{"formula": "(100) AlCaPt surface", "sg": "P4/nmm, tetragonal", "case": "6.3 Å film", "xc": "AM05", "remark": "doubtful", "average DOS within approximately ±0.2 eV of the Fermi level [states/eV per atom]": 0.442}
{"formula": "GeScTb", "case": "(001)-cut slab, about 8 Å thick", "xc": "PBEsol", "remark": "doubtful", "average DOS within approximately ±0.2 eV of the Fermi level [states/eV per atom]": 3.156}
{"formula": "MgPt2Sn3Sr2", "sg": "Cm, monoclinic", "xc": "HSE06", "average DOS within approximately ±0.2 eV of the Fermi level [states/eV per atom]": 0.329}
{"formula": "Ti4InGa", "sg": "C2/m", "xc": "r²SCAN", "average DOS within approximately ±0.2 eV of the Fermi level [states/eV per atom]": 0.738}
{"formula": "NbAu2Ag", "sg": "R3m", "case": "(11-20) surface, 8.7 Å film", "xc": "r²SCAN", "average DOS within approximately ±0.2 eV of the Fermi level [states/eV per atom]": 0.598}
{"formula": "Ni2Si4Ti3", "sg": "C2/m, monoclinic", "xc": "PBEsol", "average DOS within approximately ±0.2 eV of the Fermi level [states/eV per atom]": 0.451, "VRH shear modulus G [GPa]": 78.05, "polycrystalline Young's modulus (Hill) [GPa]": 202.5, "Poisson's ratio (Voigt–Reuss–Hill average)": 0.297, "polycrystalline longitudinal sound velocity [km s⁻¹]": 7.236, "aggregate shear-wave velocity V_S [km s⁻¹]": 3.887}
{"formula": "(010) C2Ca2Ni surface", "sg": "P-3m1, trigonal", "case": "4.4 Å film", "xc": "vdW-DF-C09", "average DOS within approximately ±0.2 eV of the Fermi level [states/eV per atom]": 0.594}
{"formula": "(110) Nb2RuTe4 surface", "sg": "C2/m, monoclinic", "case": "3.5 Å film", "xc": "r²SCAN", "average DOS within approximately ±0.2 eV of the Fermi level [states/eV per atom]": 1.301}
{"formula": "(110) Co4NiPd surface", "sg": "Amm2, orthorhombic", "case": "4.3 Å film", "xc": "r²SCAN", "average DOS within approximately ±0.2 eV of the Fermi level [states/eV per atom]": 0.923, "electron spin polarization in an energy window around E_F [%]": -65.67, "largest on-site spin moment [μ_B]": 2.078}
{"formula": "MgLaPd4In2", "sg": "R-3m", "case": "(11-20) surface, 9.1 Å film", "xc": "LDA", "average DOS within approximately ±0.2 eV of the Fermi level [states/eV per atom]": 0.553}
{"formula": "Ti4IrCu", "sg": "P4/mmm", "case": "(110) surface, 6.4 Å film", "xc": "PBEsol", "average DOS within approximately ±0.2 eV of the Fermi level [states/eV per atom]": 1.438}
{"formula": "NbS2 (niobium disulfide)", "sg": "R-3m, rhombohedral", "case": "freestanding sheet, 1 layer", "xc": "r2SCAN+rVV10", "average DOS within approximately ±0.2 eV of the Fermi level [states/eV per atom]": 0.619}
{"formula": "Ge2Mn2Tm", "sg": "I4/mmm, tetragonal", "xc": "LDA+U", "average DOS within approximately ±0.2 eV of the Fermi level [states/eV per atom]": 1.155, "electron spin polarization in an energy window around E_F [%]": -49.86, "largest on-site spin moment [μ_B]": 1.865, "observed": "ordered moment 6.63 μB (polycrystal, for Tm, 2 K, neutron powder diffraction)"}
{"formula": "PtSbSe", "sg": "Pmn21, orthorhombic", "xc": "r²SCAN", "average DOS within approximately ±0.2 eV of the Fermi level [states/eV per atom]": 0.486}
{"formula": "MoW3", "sg": "P4/nmm, tetragonal", "xc": "r²SCAN", "average DOS within approximately ±0.2 eV of the Fermi level [states/eV per atom]": 0.454}
{"formula": "(100) As2CaRhRu surface", "sg": "I-4m2, tetragonal", "case": "8.2 Å film", "xc": "PBEsol", "average DOS within approximately ±0.2 eV of the Fermi level [states/eV per atom]": 0.629}
{"formula": "(100) AgAuCuSn surface", "sg": "P21/m, monoclinic", "case": "10.2 Å film", "xc": "HSE06", "remark": "doubtful", "average DOS within approximately ±0.2 eV of the Fermi level [states/eV per atom]": 0.333}
{"formula": "(10-10) CoGa6Ni2 surface", "sg": "P-3m1, trigonal", "case": "3.5 Å film", "xc": "HSE06", "average DOS within approximately ±0.2 eV of the Fermi level [states/eV per atom]": 0.347}
{"formula": "Mg2Pd3Zn", "sg": "P4/mmm", "case": "(110) surface, 6.3 Å film", "xc": "PBEsol", "average DOS within approximately ±0.2 eV of the Fermi level [states/eV per atom]": 0.447}
{"formula": "Hf2Ta3", "case": "(001) film, about 9 Å thick ({433} on the underlying cubic axes)", "xc": "PBEsol", "average DOS within approximately ±0.2 eV of the Fermi level [states/eV per atom]": 1.191}
{"formula": "(100) Ta8Ti surface", "sg": "I4/mmm, tetragonal", "case": "9.8 Å film", "xc": "vdW-DF", "average DOS within approximately ±0.2 eV of the Fermi level [states/eV per atom]": 0.869}
{"formula": "(11-20) Al3NbTi2 surface", "sg": "P-3m1, trigonal", "case": "6.8 Å film", "xc": "r²SCAN", "average DOS within approximately ±0.2 eV of the Fermi level [states/eV per atom]": 0.903}
{"formula": "(110) Au8Ga2Mg surface", "sg": "C2/m, monoclinic", "case": "7.7 Å film", "xc": "PBEsol", "average DOS within approximately ±0.2 eV of the Fermi level [states/eV per atom]": 0.264}
{"formula": "(110) Al4Ru5Ti surface", "sg": "P4/mmm, tetragonal", "case": "4.2 Å film", "xc": "r²SCAN", "average DOS within approximately ±0.2 eV of the Fermi level [states/eV per atom]": 1.215}
{"formula": "MoO2Sc", "sg": "R-3m, rhombohedral", "xc": "GAM", "average DOS within approximately ±0.2 eV of the Fermi level [states/eV per atom]": 0.509, "average v_F [10⁵ m/s]": 4.501}
{"formula": "MnAl (manganese aluminum)", "case": "(100)-cut slab, about 8 Å thick (on the ordered crystal's own axes)", "xc": "MS-PBEl", "average DOS within approximately ±0.2 eV of the Fermi level [states/eV per atom]": 0.577, "electron spin polarization in an energy window around E_F [%]": -32.66, "largest on-site spin moment [μ_B]": 3.132}
{"formula": "(110) GaPt4Sc5 surface", "sg": "P4/mmm, tetragonal", "case": "7.0 Å film", "xc": "r²SCAN", "remark": "doubtful", "average DOS within approximately ±0.2 eV of the Fermi level [states/eV per atom]": 0.606}
{"formula": "Mo3N2", "sg": "R-3c, rhombohedral", "xc": "BEEF-vdW", "average DOS within approximately ±0.2 eV of the Fermi level [states/eV per atom]": 0.591}
{"formula": "(110) CuNi5 surface", "sg": "P4/mmm, tetragonal", "case": "3.5 Å film", "xc": "PBEsol+SOC", "average DOS within approximately ±0.2 eV of the Fermi level [states/eV per atom]": 1.719, "largest on-site spin moment [μ_B]": 0.714, "largest single-atom μ_orb (magnitude) [μ_B]": 0.074}
{"formula": "AgInSn", "sg": "P2/m, monoclinic", "xc": "HSE06", "remark": "doubtful", "average DOS within approximately ±0.2 eV of the Fermi level [states/eV per atom]": 0.318}
{"formula": "(100) BLaNPt surface", "sg": "P4/nmm, tetragonal", "case": "5.7 Å film", "xc": "HSE06", "remark": "doubtful", "average DOS within approximately ±0.2 eV of the Fermi level [states/eV per atom]": 0.245}
{"formula": "Hf5PtZn4", "sg": "P4/mmm", "case": "(101) surface, 6.5 Å film", "xc": "HSE06", "average DOS within approximately ±0.2 eV of the Fermi level [states/eV per atom]": 0.505}